DFT results

Compound  Space group  System  experiment  Method  Volume [Å³ per atom]
8H-zinc sulphide  P63mc, No. 186  -4.5% biaxial strain in the (0001) plane  unstrained ZnS (8-layer polytype, P63mc): volume = 19.71 Å³/atom (diffraction)  MACE-MPA-0 (machine-learned potential)  19.0
monoclinic Cu3In2AlO6  C2/m, No. 12  +3% uniaxial strain along [001]  -  PBE  12.9
Hf2Ti3N5  C2/m  +1.5% uniaxial strain along [001]  -  r²SCAN  10.5
cubic Cu4SnN4  P-43m, No. 215  -  -  PBE  12.3
WMoCo6  P-6m2  -  -  EAM (force field)  12.2
cubic Sr2CuSbO6  Fm-3m, No. 225  -  -  SevenNet-0 (machine-learned potential)  12.8
orthorhombic ZrTaC2  Pmm2, No. 25  -2.25% biaxial strain in the (001) plane  -  PBEsol  11.4
monoclinic Tl3AlGa2S3Se3  Cm, No. 8  -  -  r2SCAN+D3(BJ)  25.7
WN  P63mc  +1.2% biaxial strain in the (10-10) plane  unstrained WN (P-6m2): volume = 10.23 Å³/atom (diffraction)  PBEsol  11.7
rhombohedral MoCo  R-3m, No. 166  -1.5% biaxial strain in the (0001) plane  -  PET-OMat-S (machine-learned potential)  13.0
In2AlP2As  P3m1  -  -  r²SCAN  24.7
monoclinic GaIn2BN4  Cm, No. 8  at 4 GPa  -  PBE  12.0
Hf2N2O  I4/mmm  at 4.5 GPa  -  PET-MAD-S 1.6 (machine-learned potential)  16.9
trigonal MgCd3O4  P3m1, No. 156  -  -  LDA  14.7
trigonal Mg4GeSiO8  P3m1, No. 156  -  -  PBEsol  10.7
trigonal CaMg2Bi2  P-3m1, No. 164  -  volume = 29.57 Å³/atom (173 K, diffraction)  RPBE  32.1